Compound; Symmetry; System; Functional; Remark; Result; lab value
orthorhombic ThRu2B2; No. 70; -; r2SCAN; -; average volume per atom 15 Å^3/atom; -
orthorhombic Na3AuGe4; No. 59; -; r2SCAN; -; theoretical bandgap energy 0.4 eV; -
orthorhombic Y3Ga4; No. 71; -; r2SCAN; the magnetic order is undecided; net spin moment 0.1 μB/atom; -
tetragonal Cu2MgGeTe4; No. 121; (001) face, different surface termination; r2SCAN+rVV10; may be polar; surface formation energy 0.9 J/m2; -
tetragonal ordered ZnTe0.2Se0.8; No. 82; -; the study of doping limits (r2SCAN, against HSE06's band edges); -; "lowest Fermi level attainable by p-type doping, referenced to the VBM -0.29 eV; n-type dopability limit below the conduction-band minimum (CBM) -0.05 eV; lower of the two doping limits, each measured into the gap from its band edge -0.29 eV"; -
rhombohedral Ra3Sb2O8; No. 166; -; r2SCAN; -; E_f -2.3 eV atom⁻¹; -
triclinic Sr15Cu8MgIr8O48; No. 1; -; r2SCAN+U; -; bulk modulus B_0 131 GPa; -
monoclinic La6Zn2O10(O2); No. 8; (221) face, different surface termination; r2SCAN; may be polar; surface formation energy 0.9 J/m2; -
tetragonal Mn3Co4Ga; No. 139; (100) face; RPBE; on (100), next to Co and Mn; "RPBE energy barrier for dissociative chemisorption of N2(g) 0.44 eV; activation barrier E_a for N2(ads) dissociation calculated with the RPBE functional 1.10 eV; N2 dissociation TS energy (RPBE) 0.408 eV; RPBE dissociative adsorption energy of N2 (adjacent fragments) -2.08 eV"; -
Bi2TeO6; Cmce; -; HSE06+D3; -; E_f -1.2 eV atom⁻¹; -
rutile SnO2; P42/mnm; -; r2SCAN+U; -; E_f -2.0 eV atom⁻¹; formation enthalpy -577.63 kJ/mol (tetragonal, 298 K)
NdOCl; P4/nmm; (001) surface; r2SCAN+rVV10; -; surface formation energy 0.4 J/m2; -
La2ReO5; I4/m; neutral La vacancy, La-rich; r2SCAN; -; energy of formation 10.5 eV; -
hexagonal MnCo5; No. 189; -; r2SCAN; -; "D_calc 8.60 g/cm^3; decomposition energy (negative if stable) 160 meV per atom; cohesive energy 4.39 eV atom⁻¹; DOS at the Fermi level 0.71 per eV per atom"; -
sulvanite-type Cu3VSe4; -; (100) face; r2SCAN; may be polar; surface formation energy 0.6 J/m2; -
orthorhombic Bi2CoO3(SO4); No. 57; -; r2SCAN+U+rVV10; -; average volume per atom 14 Å^3/atom; volume 13.82 Å³/atom (diffraction)
monoclinic BaGa2As2; No. 10; -; r2SCAN; -; net spin moment 0.0 μB/atom; -
cubic Sc3SnB; No. 221; (210) face; PBEsol; -; surface formation energy 1.8 J/m2; -
trigonal Sr2SeBr2; No. 164; -; r2SCAN+rVV10; -; E_f -2.4 eV atom⁻¹; -
orthorhombic LaZn3As3; No. 62; (100) face; r2SCAN; -; r2SCAN molecular adsorption energy of H2 -0.10 eV; -
tetragonal Ti3Te2; No. 139; -; r2SCAN+rVV10; -; "maximum local moment m_max 0.94 Bohr magnetons; magnetisation μ_0M 0.00 T; absolute value of the spin polarization at E_F 0.00 %; lowest energy among non-FM spin configurations, referenced to FM -45.8 meV per magnetic atom"; -
Co3Ga2Ge2; Immm; -; r2SCAN+rVV10; -; "maximum local moment m_max 0.80 Bohr magnetons; magnetisation μ_0M 0.19 T; absolute value of the spin polarization at E_F 3 %; lowest energy among non-FM spin configurations, referenced to FM 12 meV per magnetic atom"; -
hexagonal Hf2Ta2Al3; No. 191; -; r2SCAN; +2.45 eV and +2.24 eV on other faces; r2SCAN-calculated ΔΔE_ads(H − S) 1.66 eV; -
rhombohedral Ba2Sr(AsO4)2; No. 166; (11-20) face; r2SCAN; -; surface formation energy 0.7 J/m2; -